{"compound": "CoScSi(101) surface", "space_group": "Pnma, orthorhombic", "method": "RPBE", "adsorption energy of intact N2 (RPBE) [eV]": -0.95}
{"compound": "pyrochlore Y2Ge2O7(211) surface", "space_group": "Fd-3m, cubic", "method": "PBEsol", "specific surface energy [J m⁻²]": 1.74}
{"compound": "Ga2RhNiPa", "space_group": "P4/nmm, tetragonal", "method": "r2SCAN", "shear modulus G [GPa]": 44, "Young's modulus (Y) [GPa]": 121}
{"compound": "PtPdFe2", "space_group": "P4/mmm, tetragonal", "method": "r2SCAN", "magnetic moment per atom [μB per atom]": 1.78}
{"compound": "Ti9C8As2", "space_group": "P-3m1, trigonal", "method": "r2SCAN", "ΔEf [eV/atom]": -0.91}
{"compound": "CoLi2N", "space_group": "P-3m1, trigonal", "method": "r2SCAN", "mean atomic volume [Å³/atom]": 10.8}
{"compound": "Ti7Sr5O19", "space_group": "Pmma, orthorhombic", "method": "r²SCAN+U", "mean atomic volume [Å³/atom]": 11.8}
{"compound": "Ba3CrO5", "space_group": "P4/mmm", "method": "r2SCAN", "bulk modulus B0 [GPa]": 99}
{"compound": "MgHf3N", "space_group": "P-3m1", "system": "interstitial He", "method": "r2SCAN", "binding energy of an extra helium atom to the host lattice [eV]": -2.11, "excess volume of the cell with one added He atom over the pristine cell [Å3]": 6.2, "ΔM_tot of the cell on adding one He atom [μ_B]": 0.00}
{"compound": "La2MgTiO6", "space_group": "P21/c", "method": "r²SCAN+U", "magnetic moment per atom [μB per atom]": 0.00}
{"compound": "Y2Ta2WGe4", "space_group": "P21/c", "method": "r2SCAN", "magnetic moment per atom [μB per atom]": 0.00}
{"compound": "W2P", "space_group": "Pnma, orthorhombic", "method": "r2SCAN", "ΔEf [eV/atom]": -0.23}
{"compound": "Ni4GaSi7", "space_group": "P-43m", "system": "interstitial H", "method": "LDA", "binding energy of an extra hydrogen atom to the host lattice [eV]": -1.26, "excess volume of the cell with one added H atom over the pristine cell [Å3]": 4.8, "ΔM_tot of the cell on adding one H atom [μ_B]": 0.00}
{"compound": "Pt7Hf6Ge3As4", "space_group": "R3, rhombohedral", "method": "PBEsol", "ΔEf [eV/atom]": -0.84}
{"compound": "Ga15RhON15", "space_group": "Cm", "method": "r2SCAN", "mean atomic volume [Å³/atom]": 11.6}
{"compound": "Ag2PdCl4", "space_group": "P4/ncc", "method": "G0W0 with spin-orbit coupling", "calculated bandgap energy [eV]": 2.53}
{"compound": "HfTi4N5", "space_group": "C2/m", "method": "r2SCAN", "magnetic moment per atom [μB per atom]": 0.00}
{"compound": "MgPbAg2S4(213) surface", "space_group": "I-4, tetragonal", "method": "r²SCAN+rVV10", "remark": "may be polar", "specific surface energy [J m⁻²]": 0.54}
{"compound": "CuIn4Nb5O20", "space_group": "P-1", "method": "r2SCAN", "ρ [g/cc]": 6.14, "E_hull (compound itself excluded from the hull) [meV atom⁻¹]": 24, "atomisation energy per atom [eV/atom]": 5.79}
{"compound": "Fe3LaBa2O8", "space_group": "P4/mmm, tetragonal", "method": "r²SCAN+U", "ρ [g/cc]": 6.21, "E_hull (compound itself excluded from the hull) [meV atom⁻¹]": 3}
{"compound": "Fe3Na3Te2O12 garnet", "method": "r²SCAN+rVV10", "remark": "the magnetic order is undecided", "largest local moment [μ_B]": 3.66, "Js [T]": 0.00, "min(E_non-FM) − EFM [meV per magnetic atom]": -52}
{"compound": "ZnCd2MgTe4", "space_group": "I-4, tetragonal", "method": "r2SCAN", "ρ [g/cc]": 5.18, "E_hull (compound itself excluded from the hull) [meV atom⁻¹]": 8, "atomisation energy per atom [eV/atom]": 2.48}
{"compound": "ZnSe", "space_group": "Pbam, orthorhombic", "method": "r²SCAN+rVV10", "shear modulus G [GPa]": 27, "Young's modulus (Y) [GPa]": 71, "experiment": "ZnSe (F-43m): shear modulus 29.1 GPa; ZnSe (zincblende, F-43m): Young's modulus 67 GPa"}
{"compound": "Nb3Mg2BiPb4O20", "space_group": "Amm2, orthorhombic", "method": "r2SCAN", "ΔEf [eV/atom]": -1.87}
{"compound": "SrCa2SnTe4", "space_group": "I4/mmm", "method": "r²SCAN+rVV10", "magnetic moment per atom [μB per atom]": 0.00}
{"compound": "CoMoB", "space_group": "Pnma, orthorhombic", "method": "r²SCAN+rVV10", "bulk modulus B0 [GPa]": 335}
{"compound": "Na6SeS5", "space_group": "P321, trigonal", "method": "HSE06", "calculated minimum direct band gap [eV]": 2.14, "calculated energy gap including spin-orbit interaction [eV]": 2.09}
{"compound": "Mo2TaAl2N6", "space_group": "Cmcm, orthorhombic", "method": "r2SCAN", "bulk modulus B0 [GPa]": 276}
{"compound": "Ta5BiAg5LiCs12Te20Se4", "space_group": "F222, orthorhombic", "method": "r²SCAN+rVV10", "shear modulus G [GPa]": 5, "Young's modulus (Y) [GPa]": 14}
{"compound": "Pt2Ir3Ru2B5", "space_group": "P3m1, trigonal", "method": "r²SCAN+rVV10", "mean atomic volume [Å³/atom]": 11.2}
{"compound": "K4Ti7O14", "space_group": "P21", "method": "r2SCAN", "bulk modulus B0 [GPa]": 89}
{"compound": "Ca3NaSiS3", "space_group": "P-42m, tetragonal", "method": "r2SCAN", "ρ [g/cc]": 2.39, "E_hull (compound itself excluded from the hull) [meV atom⁻¹]": 63, "atomisation energy per atom [eV/atom]": 4.41}